Computed values

DFT (LDA) run on WVO₄ (No. 65), -2% isotropic strain within the (001) plane finished: D(E) averaged from about 0.2 eV below to about 0.2 eV above E_F = 0.584 states/eV per atom, strain energy E_s = 14.60 meV/atom, average in-plane stress (σ_xx + σ_yy)/2 (tensile > 0) = -11.30 GPa
DFT-PBEsol run on double perovskite LiLa₂TaO₆, +2% isotropic strain within the (001) plane finished: calculated E_g (direct) = 3.902 eV
DFT-PBE run on ordered In₀.₂₅Ga₀.₇₅N (No. 38), (010) plane strained biaxially by -1.5%, remaining dimensions unchanged finished: calculated E_g (direct) = 0.745 eV; vs lab value: In0.25Ga0.75N (alloy, wurtzite, P63mc): band gap = 2.71 eV (film, spectroscopic ellipsometry)
r²SCAN+rVV10 run on MgZnO2 (Imma) (remark: doubtful: it includes the strain energy of another functional's geometry) finished: E_f = -2.36 eV per atom
revPBE run on Co3Ta2Si4 (P-3m1) finished: D(E) averaged from about 0.2 eV below to about 0.2 eV above E_F = 0.443 states/eV per atom
DFT-r2SCAN run on ordered Cu₂S₀.₅Se₀.₅ (No. 38) finished: E_f = -0.14 eV per atom
DFT-r2SCAN run on WTiO₄ (No. 13) (remark: doubtful: the average over energy may be far from the value at the Fermi level itself, and can even change the other way) finished: D(E) averaged from about 0.4 eV below to about 0.4 eV above E_F = 0.263 states/eV per atom
DFT-PBEsol run on ordered Zr₀.₅Ti₀.₅O₂ (No. 31), +6.75% [100]/[010] shear strain finished: mean nearest-neighbor separation = 1.884 Å, shortest O–neighbor distance in the first coordination shell = 1.791 Å, d_max from O to its first coordination shell = 2.111 Å
DFT (LDA) run on ordered GeSe₀.₇₅Te₀.₂₅ (No. 6) finished: hole effective mass (harmonic mean over directions) = 0.344 mₑ
LDA+U run on FeTaO₂S₂ (No. 10), lattice fixed to that of FeTaO₂Se₂ finished: D(E) averaged from about 0.4 eV below to about 0.4 eV above E_F = 0.239 states/eV per atom, electron spin polarization in an energy window around E_F = 38.48 %, largest on-site spin moment = 3.613 μ_B
PET-MAD-S 1.6 (machine-learned potential) run on YSc4N5 (R-3m) finished: atomic volume = 11.9 Å³/atom
DFT-PBE run on CrNbS₂O₁₀ (No. 75) finished: calculated E_g = 0.00 eV